Task: estimate the r2SCAN+rVV10 result for FeO(OH) [R3m].
Answer: volume 9.2 Å³ per atom
In the lab, FeO(OH) (Cmc21) shows a volume of 9.32 Å³/atom (diffraction).